wolframite-type MgWO4 (space group P2/c) / PBE0 / theoretical smallest valence-to-conduction band separation at the same k-point 5.80 eV; vs experiment: band gap = 4.06 eV (wolframite, direct, optical absorption)
cubic yttrium oxide, on the r2SCAN structure / B3LYP / theoretical smallest valence-to-conduction band separation at the same k-point 6.11 eV; vs experiment: band gap = 5.6 eV (cubic)
Bi2CdS4 (space group C2/m) / HSEsol / unit cell dimension a 12.988 Å / b-axis length 3.946 Å / c-axis length 14.640 Å / unit cell parameter beta 115.67 degrees; vs experiment: a = 13.12, b = 3.986, c = 14.623 Å (single crystal, 296.2 K, single-crystal X-ray diffraction, on the paper's own axes)
BaSrTi2O6 (space group Fm-3m), on the r2SCAN structure / HISS / theoretical smallest valence-to-conduction band separation at the same k-point 3.98 eV; vs experiment: BaSrTi2O6 (alloy, Pm-3m): smallest direct gap = 3.96 eV (film, optical transmittance)
AlB2-type MnB2 (space group P6/mmm) / r2SCAN / unit cell dimension a 3.006 Å / c-axis length 3.025 Å; vs experiment: a = 3.009, c = 3.039 Å
L10 FePt (space group P4/mmm) / rev-vdW-DF2 / longitudinal sound speed 4.80 km/s / transverse sound velocity 2.61 km/s / Debye temperature 360 K; vs experiment: FePt (L1_0, P4/mmm): Debye temperature = 340 K (correlated Debye model)
wolframite-type manganese tungstate / HSEsol (remark: the highest of several in any direction) / ωLO(Γ) 917 1/cm
claudetite (As2O3) (space group P21/c) / HSE06 / theoretical smallest valence-to-conduction band separation at the same k-point 5.60 eV; vs experiment: band gap = 4.0 eV (monoclinic)